First-principles data

Task: estimate the PET-OMAD-S (machine-learned potential) result for rhombohedral NaBiS₂ in R3̄m.
Answer: bulk modulus K 42 GPa

Measurements on AuIn2 (Fm-3m) find a volume of 22.91 Å³/atom (diffraction).
Task: estimate the PET-MAD-S 1.6 (machine-learned potential) result for blue gold (AuIn₂).
Answer: cell volume per atom 23.7 Å³/atom